DFT results

Q: What does r²SCAN give for CaTi2O4-type magnesium aluminate?
A: The net spin moment is 0.00 μB/atom.

Q: What does r2SCAN+U give for triclinic CaY6Mn5O18 (space group P1, #1)?
A: The compression modulus is 170 GPa.

Task: estimate the r²SCAN result for the (0001) surface plane of hexagonal MnRu3 (space group P63/mmc, #194).
Answer: vacuum work function 4.80 eV

Q: What does r2SCANh give for Li2Ni23O24 (space group P2/m)?
A: The enthalpy of formation is -1.48 eV atom⁻¹.

Q: What does r2SCAN+U give for NASICON-type SrTi4(PO4)6?
A: The net spin moment is 0.00 μB/atom.

Task: estimate the r²SCAN result for the (110) surface plane of cubic La4NiCd (space group F-43m, #216) (spin polarization neglected).
Answer: E_surf 0.88 J/m^2

Task: estimate the the study of a defect (r2SCAN+rVV10, against HSE06's band edges) result for a N substitutional on O in tetragonal PbTh2O5 (space group P4/nmm, #129).
Answer: defect formation energy E_f (EF at midgap, most favorable chemical potentials) 3.12 eV

Task: estimate the r2SCAN+DMFT at 600 K, paramagnetic, with an assumed rate for phonons result for rhombohedral Ni8Ti7TaO24 (space group R3, #146) (double counting: following, kelvin: 600) (remark: with mostly assumed scattering).
Answer: DMFT resistivity in the paramagnetic state at 600 K 1980 μΩ-cm and Seebeck coefficient S of the paramagnetic phase at T = 600 K from DMFT -164 μV K⁻¹

Task: estimate the the study of adsorption in HSE06+D4 (starting from r2SCAN+rVV10's structures) result for the (110) surface plane of monoclinic ReBr3 (rhenium tribromide) (space group P21/m, #11) (slab: large).
Answer: CO adsorption energy (HSE06+D4) -0.43 eV

Task: estimate the r²SCAN result for the (210) surface plane of cubic RbWO3 (space group Pm-3m, #221).
Answer: vacuum work function 2.36 eV

Q: What does HSE give for Pb5HfSi4O15 (space group P1)?
A: The theoretical bandgap is 2.90 eV.

Task: estimate the r²SCAN result for Mg30Pt17Zn2 (space group P-4m2).
Answer: volume 17.5 Å^3/atom

Task: estimate the r²SCAN result for tetragonal CaFeO4 (calcium ferrate(VI)) (space group I41/amd, #141).
Answer: enthalpy of formation -1.82 eV atom⁻¹

Q: What does HSEsol give for monoclinic EuAg3MgIr3(SO4)8 (space group C2/m, #12)?
A: The theoretical bandgap is 2.16 eV.

Task: estimate the r2SCAN+rVV10 result for rhombohedral Bi2In11Se16 (space group R-3m, #166).
Answer: compression modulus 26 GPa

Q: What does r²SCAN give for Ba9Nb10O30 (space group P-1)?
A: The ρ is 6.46 g/cm^3, the formation energy ΔEcp relative to the most competing phases is -2 meV per atom, the cohesive energy of the solid is 6.55 eV atom⁻¹ and the DOS at the Fermi level is 0.24 per eV per atom.

Q: What does r²SCAN give for monoclinic Zr8C5O4 (space group C2/m, #12)?
A: The enthalpy of formation is -1.94 eV atom⁻¹.

Q: What does DFT-LDA give for tetragonal Hf2ZnSbAs2 (space group P-4m2, #115)?
A: The volume is 18.7 Å^3/atom.

Q: What does r²SCAN give for tetragonal Mn16Ni47B (space group I4/mmm, #139)?
A: The enthalpy of formation is -0.19 eV atom⁻¹.

Q: What does derived from the study of a defect (r2SCAN, against HSE06's band edges), and from the study of self-trapping (r2SCAN, with the carrier's self-interaction removed) give for rhombohedral Zn2TiO4 (zinc orthotitanate) (space group R-3, #148)?
A: The energy to replace an electron hole with H⁺ is -1.82 eV.

Q: What does the free ion's multiplets give for cubic Eu2Hf2O7 (europium hafnate) (space group Fd-3m, #227)?
A: The effective magnetic moment of the free f ion at 300 K is 3.1 μB.

Task: estimate the r²SCAN result for the (001) surface plane of triclinic Gd8Si8O27 (space group P1, #1).
Answer: E_surf 0.88 J/m^2

In the lab, FeGe (cubic B20, P213) shows a saturation moment per atom of 0.5 μB.
Task: estimate the r²SCAN result for tetragonal FeGe (iron germanide) (space group P4/mmm, #123).
Answer: net spin moment 0.00 μB/atom

Task: estimate the HSE result for Li23N8H (space group P3m1).
Answer: net spin moment 0.00 μB/atom